Simulation summary

Mo₄Se₅S₃ in Cm by GFN1-xTB (tight binding) → calculated bandgap 1.05 eV
anatase (titanium dioxide) by DFT-PBE → calculated bandgap 2.12 eV [observed: band gap 3.21 eV (anatase, powder, UV-vis diffuse reflectance)]
SnSi₅C₄Ge₂ in P3m1, +1.5% equibiaxial strain in (101̄0), other strain components zero by DFT-r2SCAN → calculated bandgap 0.00 eV
gallium thallium selenide GaTlSe₂ in R3̄m by HSE03 → calculated bandgap 0.00 eV [observed: GaTlSe2 (C2/c): band gap 1.93 eV (indirect)]
TiB (titanium monoboride) in Pnma, -1% biaxial strain parallel to (001) by DFT-PBEsol → calculated bandgap 0.00 eV [observed: unstrained TiB (Pnma): band gap 0 eV (a metal, no gap)]
AlBN₂ in Pmm2, P = 2 GPa by r2SCAN+D3(BJ) → calculated bandgap 3.00 eV
SiGe in Cm, +3% uniaxial strain along [100] by HSE06@PBE → calculated bandgap 0.71 eV [observed: Si0.5Ge0.5 (alloy, amorphous): optical gap 1.43 eV (film, hydrogenated a-Si,Ge:H, about 50 at.% Ge, magnetron sputtered, Tauc plot)]
PtCoOSe in R3m, +2.25% uniaxial strain along [1-100], other dimensions held by DFT-PBE → calculated bandgap 0.00 eV